crystal; symmetry; system; theory; remark; result; lab value
Fe4O3F5; Amm2; -2.25% uniaxial strain along [010]; SevenNet-l3i5 (machine-learned potential); -; "energy relative to the unstrained structure 2.495 meV per atom; applied uniaxial stress (σ > 0 for tension) -3.004 GPa"; -
trigonal GeSi2C2Sn; P3m1; -; r2SCAN meta-GGA; doubtful: it includes the strain energy of another functional's geometry; heat of formation 0.11 eV per atom; -
MoVS4; P-6m2; -; rev-vdW-DF2; -; volume per atom 17.5 A^3/atom; -
KBi2; Fd-3m; -; PBEsol+D3(BJ); doubtful: it includes the strain energy of another functional's geometry; heat of formation -0.31 eV per atom; -
monoclinic TaSbO5; P2/m; -2.4% (001) biaxial strain; GGA-PBEsol; -; "length of lattice vector a 6.107 angstrom; b 3.687 angstrom; lattice constant c 7.383 angstrom; crystallographic density Dx 7.653 g cm⁻³; mean NN distance 1.931 angstrom; minimum first-shell distance around Sb 1.884 angstrom"; -
In7GaAsSb7; R3m; -; PET-OMat-S (machine-learned potential); -; volume per atom 34.9 A^3/atom; -
cubic elemental sulfur (S); Pm-3m; under an applied pressure of 4.5 GPa; PET-OMat-S (machine-learned potential); -; volume per atom 16.4 A^3/atom; S (Fddd) at ambient pressure: volume 26.15 Å³/atom (293 K, diffraction)
trigonal BeCd2S2Se; P3m1; -; GGA-PBE; -; total (electronic + ionic) dielectric constant 10.0; -
trigonal Al3PAs2; P3m1; -; rSCAN; -; volume per atom 22.0 A^3/atom; -
cubic perovskite cesium calcium tribromide; -; -; GW (G0W0@LDA); -; theoretical minimum direct energy gap 6.683 eV; -
triclinic RhAg4; P-1; in the CoAg4 lattice; DFT-LDA; -; DOS near EF (about ±0.4 eV) 0.538 states/eV per atom; -
cubic SrCaSnZrO6; F-43m; -; MS2; doubtful: it includes the strain energy of another functional's geometry; heat of formation -2.80 eV per atom; -
orthorhombic ordered Ge0.5Si0.5O2; Pmn2_1; -; PBEsol0; -; theoretical bandgap 5.97 eV; -
TiNbO4; Cmmm; -2.25% uniaxial strain along [100]; GGA-PBEsol; -; volume per atom 10.8 A^3/atom; -
β-trisilicon tetranitride; -; +3.6% uniaxial strain parallel to [11-20]; GFN1-xTB (tight binding); -; volume per atom 11.5 A^3/atom; unstrained Si3N4 (P63/m): volume 10.39 Å³/atom (150 K, diffraction)
tetragonal PtCu2Al3; P4/mmm; -; GGA-PBEsol; -; volume per atom 13.5 A^3/atom; -